DFT results

Q: What does HSE06 hybrid DFT give for a Ge substitutional on Sc (Ge$_{Sc}$) in thortveitite (O$_7$Sc$_2$Si$_2$) (on 1 of 6 sublattice sites)?
A: The computed largest E$_g$ near the Fermi energy is 2.761 eV, the computed energy separation between the highest filled and lowest empty states is 1.573 eV, the net spin magnetisation per cell is 1 Bohr magnetons and the largest on-site spin moment is 0.385 Bohr magnetons.

Task: estimate the r2SCAN meta-GGA result for a neutral Cs interstitial (Cs$_{i}$) in CsGaH$_4$ (space group No. 62) (48-site supercell) (remark: doubtful: the moment doesn't fit the electron count, so bands are partly filled on this k-mesh).
Answer: computed largest E$_g$ near the Fermi energy 4.923 eV and computed energy separation between the highest filled and lowest empty states 0.000 eV

Task: estimate the HLE17 result for a Te substitutional on S (Te$_{S}$) (next to 1 Mg and 3 Zn) in MgS$_2$SeZn$_2$ (space group No. 8) (on 1 of 12 sublattice sites).
Answer: computed largest E$_g$ near the Fermi energy 2.945 eV and computed energy separation between the highest filled and lowest empty states 2.945 eV

Q: What does HSE06 hybrid DFT give for a Cl substitutional on F (Cl$_{F}$) in Cs$_3$F$_6$Ga (space group No. 148) (on 1 of 24 sublattice sites)?
A: The computed largest E$_g$ near the Fermi energy is 6.919 eV and the computed energy separation between the highest filled and lowest empty states is 6.919 eV.

Task: estimate the HSE06 hybrid DFT result for a Mo substitutional on Ta (Mo$_{Ta}$) in KLa$_2$O$_6$Ta (space group No. 146) (on 1 of 4 sublattice sites).
Answer: computed largest E$_g$ near the Fermi energy 2.285 eV, computed energy separation between the highest filled and lowest empty states 1.827 eV, net spin magnetisation per cell 1 Bohr magnetons and largest on-site spin moment 0.586 Bohr magnetons

Q: What does B1WC give for a Ba substitutional on Sr (Ba$_{Sr}$) in S$_2$SnSr (space group No. 8) (12.5% Ba substitution)?
A: The computed largest E$_g$ near the Fermi energy is 1.124 eV and the computed energy separation between the highest filled and lowest empty states is 1.124 eV.

Q: What does HSE06 hybrid DFT give for a neutral Sc vacancy (site 1 of 5) in Y3Sc5N8 (space group Pm) (32-atom cell) (remark: doubtful: the moment doesn't fit the electron count, so bands are partly filled on this k-mesh)?
A: The computed largest E$_g$ near the Fermi energy is 0.556 eV, the computed energy separation between the highest filled and lowest empty states is 0.000 eV, the net spin magnetisation per cell is 1.5 Bohr magnetons and the largest on-site spin moment is 0.398 Bohr magnetons.

Q: What does vdW-DF-cx give for an Au substitutional on Zn (Au$_{Zn}$) (site 2 of 2) in BiO$_6$ScZn$_2$ (space group No. 146) (on 1 of 8 sublattice sites)?
A: The computed largest E$_g$ near the Fermi energy is 0.746 eV and the computed energy separation between the highest filled and lowest empty states is 0.000 eV.

Q: What does HSE06+D3(BJ) give for a neutral vacant N site (Va$_{N}$) in AgCNO (space group No. 63) (32-site supercell)?
A: The computed largest E$_g$ near the Fermi energy is 2.118 eV, the computed energy separation between the highest filled and lowest empty states is 0.778 eV, the net spin magnetisation per cell is 1 Bohr magnetons and the largest on-site spin moment is 0.201 Bohr magnetons.
As measured, undoped AgCNO (Cmcm) has an optical gap of 4.0 eV (optical).

Q: What does HSE06 hybrid DFT give for a Sr substitutional on Ca (Sr$_{Ca}$) (site 1 of 2) in Ca$_4$SnTe$_5$ (space group No. 139) (25% Sr substitution) (remark: doubtful: differences from other cells or methods may come from unequal k-meshes, smearings or other settings)?
A: The computed largest E$_g$ near the Fermi energy is 1.068 eV and the computed energy separation between the highest filled and lowest empty states is 1.068 eV.

Task: estimate the r2SCAN0 result for CKN$_6$O$_2$ (space group No. 2).
Answer: computed largest E$_g$ near the Fermi energy 5.380 eV and computed energy separation between the highest filled and lowest empty states 5.380 eV

Q: What does HSE06 hybrid DFT give for a P substitutional on Si (P$_{Si}$) (site 3 of 3) in Si$_5$Sn$_3$ (space group No. 42) (on 1 of 20 sublattice sites)?
A: The computed largest E$_g$ near the Fermi energy is 0.442 eV and the computed energy separation between the highest filled and lowest empty states is 0.000 eV.